Calculated properties

Formula	Space group	Case	measured	Method	Remark	Result
Ba2 Ge1 O6 Ti1	P4/mmm	lattice parameters set to Ba2ZrGeO6 values	-	MS1	-	median energy of optical transitions 6.697 eV
AgCo4	I4/m	+3% biaxial strain in the (001) plane, other dimensions held	-	DFT (LDA)	-	net magnetization 1.32 μB per atom
Bi2 Li1 Nb1 O6	R3	R3 configuration, 67% heteroatomic pairs	-	DFT (LDA)	doubtful: it includes the strain energy of another functional's geometry	energy per atom referenced to the R3-ordered phase with 71% unlike pairs 59.55 meV per atom
Ti4InSiC2	P-6m2	-	-	DFT-HSE06	-	bulk modulus 161 GPa
C8H18N2Te4	C2/m	-	-	DFT (LDA)	-	calculated lowest direct bandgap 1.000 eV
open-framework elemental silicon (Si24)	-	+0.8% [001] uniaxial strain	unstrained Si (Cmcm): smallest direct gap 1.39 eV (powder, optical absorption edge)	r2SCANh	-	calculated lowest direct bandgap 1.233 eV
Ag1 Al4 Cu1 Ni1 Pt1	Pmm2	-	-	SevenNet-l3i5 (machine-learned potential)	without LO-TO splitting	highest Γ-point phonon frequency 335 1/cm
Al2 Ga1 La2 Sn1	Ama2	-	-	MS-PBEl	doubtful: it includes the strain energy of another functional's geometry	energy per atom referenced to the P-6m2-ordered phase with 25% unlike pairs -23.77 meV per atom
dimanganese nitride (Mn2N)	Pbcn	ferromagnetically ordered	-	DFT-r2SCAN	doubtful	ΔHf -0.37 eV per atom
Co1 Ni2 Zn1	P4/mmm	-	-	r2SCAN+rVV10	doubtful: it relaxed to a cell whose proportions differ from the given one's by over 8%	net magnetization 0.71 μB per atom
As1 Se1 Ta1	Immm	-	-	DFT-r2SCAN	-	mass density 9.783 g cm⁻³; average nearest-neighbor distance ⟨dNN⟩ 2.647 Å; lattice constant a 3.591 Å; lattice constant b 5.181 Å; c-axis lattice parameter 12.22 Å; average distance from the Se site to its 4 nearest neighbors 2.764 Å
As1 Mn1 Pd5	P4/mmm	-3% biaxial strain in (001), no Poisson relaxation	-	PET-OMat-S (machine-learned potential)	not the ground state	strain energy 30.62 meV per atom; average in-plane stress (tensile positive) -11.20 GPa
NbPt4Se8Te2	P3m1	+2.4% biaxial strain in the (0001) plane	-	r2SCAN+D3(BJ)	-	D(E) averaged from about 0.4 eV below to about 0.4 eV above EF 0.348 states/eV per atom; strain energy 11.59 meV per atom; average in-plane stress (tensile positive) 3.453 GPa
Co3 Ga2 Ge1	Cmmm	(100)-layered antiferromagnetic order	-	DFT-PBEsol	-	net magnetization 0.00 μB per atom
Eu1 Ge1 Li2 S4	I-42m	-	-	PET-OMat-S (machine-learned potential)	-	V/N 20.8 Å^3/atom
gallium orthoniobate (GaNbO4)	C2/m	+0.75% [100] uniaxial strain	-	DFT (LDA)	-	electron effective mass m* 1.78 m₀
Co2 Ge4 Hf3	C2/m	-	-	DFT-HSE06	-	V/N 15.9 Å^3/atom
Al1 Ir6 Y2	C2/m	-	-	DFT (LDA)	doubtful: it includes the strain energy of another functional's geometry	ΔHf -0.56 eV per atom
Ag2 Co1 Si1 Te4	I-4	-	-	DFT-HSE06	not the ground state	ΔHf -0.27 eV per atom
C18H4F4N4Te4	P-1	-	-	r2SCAN+D4	without LO-TO splitting	highest Γ-point phonon frequency 3208 1/cm
Cr2Fe5Ni	I4/mmm	-	-	MEAM (force field)	-	modulus of rigidity (Hill average) 48.06 GPa; isotropic Young's modulus in the Voigt–Reuss–Hill (VRH) scheme 132.5 GPa; elastic tensor component C11 264.7 GPa; elastic tensor component C12 114.5 GPa; elastic tensor component C13 166.7 GPa; elastic tensor component C33 214.2 GPa
Cu2 Sn1 Te3	Imm2	P = 3 GPa	-	DFT-PBEsol	-	V/N 26.6 Å^3/atom
SrCl2	Pnnm	-	SrCl2 (Fm-3m): band gap 7.5 eV	DFT-r2SCAN	-	calculated energy gap 5.96 eV
Y2AsBi	P4/mmm	-	-	DFT-HSE06	doubtful: it includes the strain energy of another functional's geometry	ΔHf -1.39 eV per atom